| compound | space group | method | result | experiment |
|---|---|---|---|---|
| NaV(SO4)2 | C2/m | r2SCAN+U | largest spin moment within a sphere 1.57 μB | - |
| Fe3NiAs2 | Pmc21 | DFT-r2SCAN | largest spin moment within a sphere 2.92 μB; best other order less best altermagnet -50 meV per magnetic atom | - |
| Ga2NiCe | Cmmm | DFT-r2SCAN | largest spin moment within a sphere 0.86 μB | - |
| Ga2TiZr2 | P4/mbm | DFT-r2SCAN | largest spin moment within a sphere 1.27 μB; best other order less best altermagnet -90 meV per magnetic atom | - |
| MnCoNiLi3O6 | C2 | r2SCAN+U | largest spin moment within a sphere 2.66 μB | - |
| gadolinium metal (Gd) | Cmme | DFT-r2SCAN | largest spin moment within a sphere 7.73 μB | Gd (P63/mmc): ordered moment = 6.44 μB (single crystal, for Gd, local 4f moment by spin density integration, below saturation at unstated measurement temperature, excludes conduction electron polarization, polarized neutron diffraction) |
| AlPdCsF6 | Pnma | DFT-r2SCAN | largest spin moment within a sphere 1.41 μB; mean spin splitting in the top 1 eV of filled states 0.003 eV; mean spin splitting in the bottom 1 eV of empty states 0.003 eV; best other order less best altermagnet 0.2 meV per magnetic atom | - |
| B19 AuTi martensite | - | DFT-r2SCAN | largest spin moment within a sphere 0.97 μB | ordered moment = 0.15 μB (orthorhombic Pmma, for Ti, neutron diffraction) |
| Ga2Fe2S5 | P6_3/mmc | r2SCAN+rVV10 | largest spin moment within a sphere 3.32 μB; best other order less best altermagnet -50 meV per magnetic atom | - |
| Au2GdSi2 | I4/mmm | DFT-r2SCAN | largest spin moment within a sphere 7.09 μB | - |
| Zn6Rh2Mn | C2/m | DFT-r2SCAN | largest spin moment within a sphere 3.88 μB | - |
| NiV2Ti | P4mm | DFT-r2SCAN | largest spin moment within a sphere 1.12 μB | - |
| GaVMg14 | Amm2 | DFT-r2SCAN | largest spin moment within a sphere 2.97 μB | - |
| BaMn2As2 | I4/mmm | DFT-r2SCAN | largest spin moment within a sphere 3.94 μB | ordered moment = 3.88 μB (tetragonal ThCr2Si2-type, for Mn, 10 K, neutron powder diffraction) |
| MgPa2S5 | Pbam | DFT-r2SCAN | largest spin moment within a sphere 0.66 μB; best other order less best altermagnet -16 meV per magnetic atom | - |
| LuAg2NaF8 | I422 | DFT-r2SCAN | largest spin moment within a sphere 0.58 μB; best other order less best altermagnet -6.5 meV per magnetic atom | - |
| NpLi2S3 | C2/m | DFT-r2SCAN | largest spin moment within a sphere 2.91 μB | - |
| Zn2Cu8Mn | P-1 | DFT-r2SCAN | largest spin moment within a sphere 3.84 μB | - |
| Ir2NiCo | Cm | DFT-r2SCAN | largest spin moment within a sphere 1.92 μB | - |
| Na4FeCl6F | F-43m | r2SCAN+U+rVV10 | largest spin moment within a sphere 4.11 μB | - |
| Ba2FeV2O9H | P2_1/m | r2SCAN+U | largest spin moment within a sphere 4.02 μB; mean spin splitting in the top 1 eV of filled states 0.018 eV; mean spin splitting in the bottom 1 eV of empty states 0.004 eV; best other order less best altermagnet 0.0 meV per magnetic atom | - |
| MnTl2TeO6 | P-31c | r2SCAN+U+rVV10 | largest spin moment within a sphere 2.63 μB | - |
| dichromium pentoxide (Cr2O5) | Cmcm | r2SCAN+U+rVV10 | largest spin moment within a sphere 0.74 μB; mean spin splitting in the top 1 eV of filled states 0.002 eV; mean spin splitting in the bottom 1 eV of empty states 0.007 eV; best other order less best altermagnet 0.1 meV per magnetic atom | - |
| Cr3Na3GeSe8 | R-3m | DFT-r2SCAN | largest spin moment within a sphere 2.88 μB | - |
| PtNiZnO4 | Imma | r2SCAN+U | largest spin moment within a sphere 1.69 μB; best other order less best altermagnet -9.9 meV per magnetic atom | - |
| MoPt9In2 | P4/mmm | DFT-r2SCAN | largest spin moment within a sphere 0.73 μB | - |
| Zr3CrSe8 | R-3m | r2SCAN+rVV10 | largest spin moment within a sphere 2.83 μB | - |
| Mn8Mo3Hf | P3m1 | DFT-r2SCAN | largest spin moment within a sphere 3.01 μB | - |
| Cu3Pd4Mn2 | C2/m | DFT-r2SCAN | largest spin moment within a sphere 4.08 μB | - |
| NbNaK2OF5 | I4mm | DFT-r2SCAN | largest spin moment within a sphere 0.38 μB | - |
| CrO(OH) | R3m | r2SCAN+U+rVV10 | largest spin moment within a sphere 2.42 μB | - |
| IrSr3O6 | P2_1/c | DFT-r2SCAN | largest spin moment within a sphere 1.19 μB; mean spin splitting in the top 1 eV of filled states 0.021 eV; mean spin splitting in the bottom 1 eV of empty states 0.016 eV; best other order less best altermagnet 0.3 meV per magnetic atom | - |